Calculated properties

Q: What does r²SCAN give for CdHgSe2 [Pmn21]?
A: The volume is 29.2 Å³/atom.

Task: estimate the GGA-PBEsol result for CoMnSc [#74] (remark: not the ground state).
Answer: longest distance from Mn to its first shell of neighbours 2.426 Å

Q: What does r²SCAN give for Al3P2As [P3m1]?
A: The volume is 21.3 Å³/atom.

Task: estimate the SevenNet-l3i5 (machine-learned potential) result for CoFeMn2 [#123] (remark: doubtful: it relaxed to a cell whose proportions differ from the given one's by over 8%).
Answer: lowest optical phonon at the zone centre (negative if imaginary) 173.9 cm⁻¹

Q: What does MEAM (force field) give for NiCoFe [#156] (ε_[0001] = -3%, uniaxial)?
A: The energy relative to the unstrained cell is 8.657 meV/atom and the uniaxial stress, positive in tension is -8.134 GPa.

Task: estimate the GFN1-xTB (tight binding) result for rock-salt TiN [Fm-3m] (-3% biaxial strain in the (001) plane).
Answer: energy relative to the unstrained cell 20.54 meV/atom and mean in-plane stress, positive in tension -13.09 GPa

Task: estimate the MACE-MPA-0 (machine-learned potential) result for AlHf3C2 [#194] (constrained to the Ti3AlC2 lattice).
Answer: bulk modulus 333 GPa

Q: What does rev-vdW-DF2 give for ReSTe [R3m]?
A: The density of states within about 0.2 eV of the Fermi level is 0.780 states/eV per atom and the mean Fermi velocity is 3.016 10⁵ m/s.

Task: estimate the GGA-PBE result for Al2InN3 [P-3m1].
Answer: mean electron mass 0.36 m_e

Q: What does GFN1-xTB (tight binding) give for ordered Si0.5Ge0.5 [#51]?
A: The shear modulus (Hill average) is 38.83 GPa and the Young's modulus (Hill average) is 99.76 GPa.

Task: estimate the GGA-PBE result for Al4P3As [Amm2].
Answer: hole mass (harmonic mean over directions) 0.306 m_e, shear modulus (Hill average) 45.27 GPa, Young's modulus (Hill average) 114.0 GPa, Poisson's ratio (Hill average) 0.259 and Vickers hardness (empirical estimate) 6.836 GPa

Q: What does r²SCAN give for Ru2Ge3 [P-4c2] (+1.5% biaxial strain in the (001) plane, other dimensions held)?
A: The mean electron mass is 2.16 m_e.

Q: What does GGA-PBEsol give for CdZnO2 [P3m1]?
A: The density is 6.310 g/cm³, the mean distance to the nearest neighbour is 2.013 Å, the lattice constant a is 3.370 Å, the lattice constant c is 5.614 Å and the shortest distance from Cd to another atom is 2.152 Å.

Task: estimate the GGA-PBE result for AlGa2P2Sb [#156] (constrained to the Ga2AlP2As lattice).
Answer: mean distance to the nearest neighbour 2.363 Å and mean distance from the Sb site to its 4 nearest neighbours 2.537 Å

Task: estimate the GGA-PBE result for Hf3SnO8 [#12].
Answer: energy of formation -3.06 eV/atom

Q: What does WC give for MnP-type FeP [Pnma] (+2% biaxial strain in the (010) plane)?
A: The largest spin moment on one atom is 0.577 μB.
In the lab, unstrained FeP (Pnma) shows an ordered moment of 0.37 μB (for Fe, 4.2 K, Fe II site).

Q: What does r²SCAN give for TaTi3Hf2N6 [#8]?
A: The calculated band gap is 0.00 eV.

Q: What does EAM (force field) give for AuPd [#166]?
A: The lowest optical phonon at the zone centre (negative if imaginary) is 69.95 cm⁻¹.

Task: estimate the MS2 result for MnGaSe2Cl [P2/m] (remark: not the ground state).
Answer: density of states within about 0.2 eV of the Fermi level 0.021 states/eV per atom, spin polarisation near the Fermi level 8.47 % and largest spin moment on one atom 4.506 μB

Task: estimate the r²SCAN result for Li3N [#191] ((0001) biaxial strain, ε = -0.5%).
Answer: volume 10.8 Å³/atom
As measured, unstrained Li3N (P6/mmm) has a volume of 11.36 Å³/atom (diffraction).

Q: What does AM05 give for NbFeBa2O6 [#123] ((110) biaxial strain, ε = -1%) (remark: not the ground state)?
A: The calculated band gap is 0.00 eV.

Q: What does GFN1-xTB (tight binding) give for PbSiGe6 [Amm2] (+0.8% uniaxial strain along [010])?
A: The energy relative to the unstrained cell is 0.355 meV/atom and the uniaxial stress, positive in tension is 0.547 GPa.

Q: What does GGA-PBE give for Nb2Se5 [#139]?
A: The density of states within about 0.2 eV of the Fermi level is 0.512 states/eV per atom.

Task: estimate the HSE result for an atomically thin sheet of Cr3Se4.
Answer: calculated band gap 0.00 eV